Benchmark for Rb4V6O12(TeO6)(TeO3)2 (R-3c)

### Volume
| source | value | notes |
|---|---|---|
| r2SCAN | 16.46 Å³/atom | calculated |
| measured | 16.25 Å³/atom | 296 K, diffraction |